First-principles data

compound  symmetry  system  method  result  measured
Li2MgBr4  Cmmm  +0.75% shear deformation between [100] and [001]  PBE0  computed minimum direct band gap 6.536 eV; strain energy per atom 0.038 meV atom⁻¹; shear stress component 0.067 GPa  -
Sn2Ge4SeTe5  P3m1  -  r2SCAN meta-GGA  computed minimum direct band gap 0.738 eV  -
CaN2Cl2  C2/m  +1.6% biaxial strain in the (001) plane  HSE06+D3  computed minimum direct band gap 7.255 eV; strain energy per atom 1.125 meV atom⁻¹; mean in-plane normal stress in the tension-positive convention 0.558 GPa  -
SnGeTiO6  P312  -  GW (G₀W₀@PBEsol)  computed minimum direct band gap 4.099 eV  -
AgSnGaF6  P312  at 5 GPa  DD-r²SCANH  computed minimum direct band gap 5.776 eV  -
Al3PAs2  P3m1  in the Al3PSb2 lattice  evGW0@PBEsol  computed minimum direct band gap 1.821 eV  -
LaYMo2N6  Pm  -  M06-HF  computed minimum direct band gap 7.928 eV  -
SnHfSi2O8  P2/m  -  r2SCAN meta-GGA  computed minimum direct band gap 2.720 eV  -
BaAs2Sb  C2/m  -  SCAN  computed minimum direct band gap 0.900 eV  -
half-Heusler TiPtGe  F-43m  +3% biaxial strain parallel to (110)  N12-SX  computed minimum direct band gap 2.299 eV  -
Ba2SrSO6  Fm-3m  -  r²SCANh  computed minimum direct band gap 5.281 eV  -
KCd2InSe4  I-42m  +3% (001) biaxial strain, out-of-plane dimension fixed  rSCAN  computed minimum direct band gap 0.783 eV  -
ordered ZnCl1.5Br0.5  Pmm2  -  rVV10  computed minimum direct band gap 2.688 eV  -
CaFI  P4/nmm  -  AK13  computed minimum direct band gap 5.320 eV  -
ordered Mg0.75Hg0.25Te  P-43m  -  rMGGAC  computed minimum direct band gap 2.299 eV  -
InTe  R3m  -4.5% (0001) biaxial strain, out-of-plane dimension fixed  HSE06+D3(BJ)  computed minimum direct band gap 1.764 eV; strain energy per atom 37.65 meV atom⁻¹; mean in-plane normal stress in the tension-positive convention -4.413 GPa  unstrained InTe (I4/mcm): band gap = 0.22 eV (polycrystal, optical absorption)